Computed values

Rb6FeO4 in P63mc
functional: PBE+U
mean atomic volume: 26 Å³ per atom

Cd2Zn3Te5 in R3m
functional: Stillinger-Weber (force field)
mean atomic volume: 30 Å³ per atom

ScB3N4 in P-6m2
functional: DFT-LDA
mean atomic volume: 10 Å³ per atom

MgO in Pm-3n, -3% biaxial strain in the (001) plane
functional: PET-OMAD-S (machine-learned potential)
mean atomic volume: 14 Å³ per atom
experiment: unstrained MgO (Fm-3m): volume 9.34 Å³/atom (diffraction)

VSi5C6 in P-4m2, at 5 GPa
functional: GGA-PBEsol
mean atomic volume: 10 Å³ per atom

W2Se3Te in P3m1, biaxially strained by +2% in the (0001) plane
functional: PET-OMat-S+D3(BJ) (machine-learned potential)
mean atomic volume: 22 Å³ per atom

ZrSnS4 in P-3m1
functional: r2SCAN+D3(BJ)
mean atomic volume: 23 Å³ per atom

Ga2Al3As5 in I-4m2
functional: MACE-MPA-0 (machine-learned potential)
mean atomic volume: 24 Å³ per atom